DFT results

compound, symmetry, case, method, result, observed
trigonal ordered SnS1.6Se0.4, "P-3m1, No. 164", "ordered, space group P-3m1, 10% unlike pairs", MACE-MPA-0+D3(BJ) (machine-learned potential), volume 22.9 Å³ per atom, -
Cd2AsI, P3m1, -, PBE+D3(BJ), volume 33.2 Å³ per atom, -
AuCuSn2, P-6m2, -, MACE-MPA-0 (machine-learned potential), shear modulus (Hill average) 18.92 GPa; Young's modulus (Hill average) 52.10 GPa; elastic constant C11 90.20 GPa; elastic constant C12 66.89 GPa; elastic constant C13 50.59 GPa; elastic constant C33 118.4 GPa, -
InGaN2, R-3m, at 8 GPa, MACE-MPA-0 (machine-learned potential), lowest optical phonon at the zone centre (negative if imaginary) 121.6 cm⁻¹, -
orthorhombic ordered Ta0.5Nb0.5N, "Imm2, No. 44", +1.6% (001) biaxial strain, PET-OMat-S (machine-learned potential), volume 11.3 Å³ per atom, -
3R-molybdenum(IV) selenide, -, -, DFT-LDA, calculated smallest direct gap 1.607 eV, "MoSe2 (P63/mmc): smallest direct gap 1.47 eV (single crystal, optical absorption)"
ScAu2FeO4, C2/m, -0.5% biaxial strain in the (001) plane, PBE0, net magnetic moment 0.00 μB per atom, -
rhombohedral ordered Ge0.875Si0.125, "R3, No. 146", -, DFT-LDA, formation energy 0.12 eV per atom, -